First-principles data

Compound & Space group & Theory & Remark & top zone-centre optical mode [cm-1] & measured \\
\hline
Li₂H₂SbCl & Pm & PET-OMat-S (machine-learned potential) & without LO-TO splitting & 1887 & - \\
alpha-Sn & Fd-3m & r2SCAN+D3(BJ) & without LO-TO splitting & 194 & Sn (alpha-Sn, diamond structure, Fd-3m): highest zone-centre phonon 197 cm⁻¹ (film, Raman spectroscopy) \\